First-principles data

AlCuAg2 in I-4m2
functional: PET-MAD-S 1.6 (machine-learned potential)
shear modulus (Hill average): 22.56 GPa
Young's modulus (Hill average): 63.14 GPa
elastic constant C11: 110.3 GPa
elastic constant C12: 105.0 GPa
elastic constant C13: 94.97 GPa
elastic constant C33: 129.5 GPa

rocksalt magnesium selenide in Fm-3m
functional: PET-OMAD-S (machine-learned potential)
shear modulus (Hill average): 42.32 GPa
Young's modulus (Hill average): 103.8 GPa
elastic constant C11: 124.7 GPa
elastic constant C12: 32.38 GPa
elastic constant C44: 39.93 GPa
highest zone-centre vibration of the computed cell: 220.8 cm⁻¹

GaB2P3 in I-4m2
functional: PET-MAD-S 1.6 (machine-learned potential)
shear modulus (Hill average): 104.7 GPa
Young's modulus (Hill average): 249.5 GPa
elastic constant C11: 273.4 GPa
elastic constant C12: 44.25 GPa
elastic constant C13: 79.22 GPa
elastic constant C33: 264.0 GPa

ordered In0.5Al0.5N in R-3m, with the lattice vectors of ScAlN2
functional: PET-OMAD-S (machine-learned potential)
shear modulus (Hill average): 161.9 GPa
Young's modulus (Hill average): 412.1 GPa
elastic constant C11: 521.7 GPa
elastic constant C12: 223.7 GPa
elastic constant C13: 154.1 GPa
elastic constant C33: 614.3 GPa

ordered Ge0.75Si0.25 in P-4m2, +1.5% (001) biaxial strain
functional: DFT-PBEsol
shear modulus (Hill average): 51.87 GPa
Young's modulus (Hill average): 124.2 GPa
elastic constant C11: 141.8 GPa
elastic constant C12: 18.92 GPa
elastic constant C13: 45.04 GPa
elastic constant C33: 114.4 GPa

SnSr in Cmcm
functional: PET-OMAD-S (machine-learned potential)
shear modulus (Hill average): 20.10 GPa
Young's modulus (Hill average): 50.22 GPa
Poisson's ratio (Hill average): 0.249
longitudinal speed of sound in a polycrystal: 3.432 km/s
transverse speed of sound in a polycrystal: 1.983 km/s
elastic Debye temperature: 203.3 K

ordered In0.75Ga0.25Sb in P-43m
functional: PET-OMAD-S (machine-learned potential)
shear modulus (Hill average): 21.33 GPa
Young's modulus (Hill average): 54.79 GPa
elastic constant C11: 60.98 GPa
elastic constant C12: 32.98 GPa
elastic constant C44: 28.30 GPa
Poisson's ratio (Hill average): 0.284

ordered Rb0.75K0.25F in Pm-3m
functional: DFT-PBEsol
shear modulus (Hill average): 15.20 GPa
Young's modulus (Hill average): 39.04 GPa
highest zone-centre vibration of the computed cell: 185.8 cm⁻¹
energy of mixing from KF and RbF in the Fm-3m structure: 8.545 meV/atom
Poisson's ratio (Hill average): 0.284
longitudinal speed of sound in a polycrystal: 3.727 km/s

ordered Cd0.5Zn0.5Te in P3m1
functional: DFT-PBEsol
shear modulus (Hill average): 17.33 GPa
Young's modulus (Hill average): 46.09 GPa
elastic constant C11: 67.62 GPa
elastic constant C12: 34.47 GPa
elastic constant C13: 28.92 GPa

hexagonal-diamond germanium in P63/mmc
functional: DFT-PBEsol
shear modulus (Hill average): 45.65 GPa
Young's modulus (Hill average): 111.2 GPa
elastic constant C11: 132.2 GPa
elastic constant C12: 37.57 GPa
elastic constant C13: 25.44 GPa
elastic constant C33: 150.9 GPa
measured: Ge (Fd-3m): shear modulus = 55 GPa (polycrystal, 298 K), Young's modulus = 130 GPa

InAg2Au in P-3m1
functional: PET-OMAD-S (machine-learned potential)
shear modulus (Hill average): 30.36 GPa
Young's modulus (Hill average): 82.98 GPa
elastic constant C11: 137.5 GPa
elastic constant C12: 82.67 GPa
elastic constant C13: 82.14 GPa
elastic constant C33: 166.0 GPa

Al5CuMoW in P4/mmm
functional: MACE-MPA-0 (machine-learned potential)
shear modulus (Hill average): 76.83 GPa
Young's modulus (Hill average): 200.7 GPa
elastic constant C11: 219.5 GPa
elastic constant C12: 186.3 GPa
elastic constant C13: 98.88 GPa
elastic constant C33: 346.3 GPa

K2CuP in Cmcm
functional: DFT-PBEsol
shear modulus (Hill average): 12.05 GPa
Young's modulus (Hill average): 31.19 GPa
Poisson's ratio (Hill average): 0.295
longitudinal speed of sound in a polycrystal: 3.833 km/s
transverse speed of sound in a polycrystal: 2.067 km/s

In2AgLiTe4 in I-4
functional: PET-OMAD-S (machine-learned potential)
shear modulus (Hill average): 14.05 GPa
Young's modulus (Hill average): 36.91 GPa
highest zone-centre vibration of the computed cell: 331.0 cm⁻¹
energy of mixing from AgInTe2 and LiInTe2 in the I-42d structure: -0.552 meV/atom
Poisson's ratio (Hill average): 0.313
longitudinal speed of sound in a polycrystal: 3.086 km/s

KBiS2 in R-3m
functional: PET-OMAD-S (machine-learned potential)
shear modulus (Hill average): 24.37 GPa
Young's modulus (Hill average): 60.70 GPa
elastic constant C11: 77.04 GPa
elastic constant C12: 21.08 GPa
elastic constant C13: 23.86 GPa
elastic constant C33: 66.34 GPa

In3PSb2 in Imm2
functional: DFT (LDA)
shear modulus (Hill average): 25.63 GPa
Young's modulus (Hill average): 66.32 GPa
Poisson's ratio (Hill average): 0.294
Vickers hardness (empirical estimate): 3.870 GPa
longitudinal speed of sound in a polycrystal: 3.928 km/s
transverse speed of sound in a polycrystal: 2.123 km/s

ordered Ga0.5In0.5N in P-4m2
functional: DFT-PBEsol
shear modulus (Hill average): 73.93 GPa
Young's modulus (Hill average): 191.9 GPa
elastic constant C11: 282.3 GPa
elastic constant C12: 60.39 GPa
elastic constant C13: 130.2 GPa

Hf3ZrN4 in P-6m2
functional: DFT-r2SCAN
shear modulus (Hill average): 170.1 GPa
Young's modulus (Hill average): 422.3 GPa
elastic constant C11: 542.3 GPa
elastic constant C12: 151.2 GPa
elastic constant C13: 122.3 GPa
elastic constant C33: 574.7 GPa

GaBaSiH in Cm
functional: DFT-PBEsol
shear modulus (Hill average): 42.27 GPa
Young's modulus (Hill average): 100.2 GPa
Poisson's ratio (Hill average): 0.185
longitudinal speed of sound in a polycrystal: 4.709 km/s
transverse speed of sound in a polycrystal: 2.928 km/s
elastic Debye temperature: 354.7 K

V2TiCN2 in P-6m2
functional: SevenNet-0 (machine-learned potential)
shear modulus (Hill average): 43.26 GPa
Young's modulus (Hill average): 123.0 GPa
elastic constant C11: 420.6 GPa
elastic constant C12: 253.6 GPa
elastic constant C13: 117.9 GPa
elastic constant C33: 525.8 GPa

zinc-blende HgSe in F-43m, at 4 GPa
functional: DFT-PBEsol
shear modulus (Hill average): 11.20 GPa
Young's modulus (Hill average): 31.91 GPa
elastic constant C11: 77.85 GPa
elastic constant C12: 67.16 GPa
elastic constant C44: 18.28 GPa
Poisson's ratio (Hill average): 0.425
measured: HgSe (F-43m) at ambient pressure: shear modulus = 14.8 GPa (isotropic average of measured elastic constants), C11 = 59.5 GPa (single crystal, 298 K), C12 = 43.1 GPa (at 300 K, by pulse-echo sound-velocity measurements), Poisson's ratio = 0.361 (isotropic average of measured elastic constants); HgSe (cubic, F-43m) at ambient pressure: C44 = 22 GPa

GaScPAs in R3m
functional: PET-OMAD-S (machine-learned potential)
shear modulus (Hill average): 9.34 GPa
Young's modulus (Hill average): 26.72 GPa
elastic constant C11: 88.74 GPa
elastic constant C12: 45.55 GPa
elastic constant C13: 48.75 GPa
elastic constant C33: 122.4 GPa

ordered Ta0.5Nb0.5N in P-6m2
functional: MACE-MPA-0 (machine-learned potential)
shear modulus (Hill average): 174.5 GPa
Young's modulus (Hill average): 457.5 GPa
elastic constant C11: 672.0 GPa
elastic constant C12: 279.0 GPa
elastic constant C13: 233.7 GPa
elastic constant C33: 801.4 GPa

VTiB2 in P4/mmm
functional: MACE-MPA-0 (machine-learned potential)
shear modulus (Hill average): 143.3 GPa
Young's modulus (Hill average): 358.0 GPa
elastic constant C11: 433.8 GPa
elastic constant C12: 208.9 GPa
elastic constant C13: 78.85 GPa
elastic constant C33: 539.7 GPa

SnGa3Ca3Ge2H3 in R3
functional: PET-OMAD-S (machine-learned potential)
shear modulus (Hill average): 30.69 GPa
Young's modulus (Hill average): 76.68 GPa
highest zone-centre vibration of the computed cell: 1217 cm⁻¹
energy of mixing from CaGaGeH and CaGaSnH in the P3m1 structure: 6.141 meV/atom
Poisson's ratio (Hill average): 0.249
longitudinal speed of sound in a polycrystal: 4.449 km/s

ordered Sn0.5Ge0.25Si0.25 in P-4m2, +1% [001] uniaxial strain
functional: DFT-PBEsol
shear modulus (Hill average): 32.82 GPa
Young's modulus (Hill average): 82.21 GPa
elastic constant C11: 103.7 GPa
elastic constant C12: 24.51 GPa
elastic constant C13: 38.39 GPa
elastic constant C33: 88.34 GPa

LiScAl6 in Fm-3m
functional: PET-OMAD-S (machine-learned potential)
shear modulus (Hill average): 53.02 GPa
Young's modulus (Hill average): 127.6 GPa
highest zone-centre vibration of the computed cell: 356.7 cm⁻¹
energy of mixing from ScAl3 and LiAl3 in the Pm-3m structure: -3.843 meV/atom
Poisson's ratio (Hill average): 0.204
longitudinal speed of sound in a polycrystal: 7.295 km/s

chalcopyrite silver gallium telluride
functional: DFT-PBEsol
shear modulus (Hill average): 18.15 GPa
Young's modulus (Hill average): 48.48 GPa
elastic constant C11: 65.69 GPa
elastic constant C12: 41.57 GPa
elastic constant C13: 41.44 GPa

MoVC in P3m1
functional: PET-OMat-S (machine-learned potential)
shear modulus (Hill average): 115.7 GPa
Young's modulus (Hill average): 298.1 GPa
elastic constant C11: 449.4 GPa
elastic constant C12: 124.4 GPa
elastic constant C13: 145.0 GPa
elastic constant C33: 386.9 GPa

Hg3STe2 in I-4m2
functional: PET-OMAD-S (machine-learned potential)
shear modulus (Hill average): 12.20 GPa
Young's modulus (Hill average): 33.55 GPa
elastic constant C11: 70.04 GPa
elastic constant C12: 25.25 GPa
elastic constant C13: 40.00 GPa
elastic constant C33: 52.81 GPa

Sn3GeO8 in Immm
functional: DFT-PBEsol
shear modulus (Hill average): 89.80 GPa
Young's modulus (Hill average): 233.7 GPa
highest zone-centre vibration of the computed cell: 768.9 cm⁻¹
energy of mixing from SnO2 and GeO2 in the P42/mnm structure: 31.72 meV/atom
Poisson's ratio (Hill average): 0.301
longitudinal speed of sound in a polycrystal: 6.866 km/s

TiSiSe in P4/nmm
functional: PET-OMAD-S (machine-learned potential)
shear modulus (Hill average): 78.42 GPa
Young's modulus (Hill average): 192.4 GPa
elastic constant C11: 219.0 GPa
elastic constant C12: 94.56 GPa
elastic constant C13: 74.81 GPa
elastic constant C33: 152.2 GPa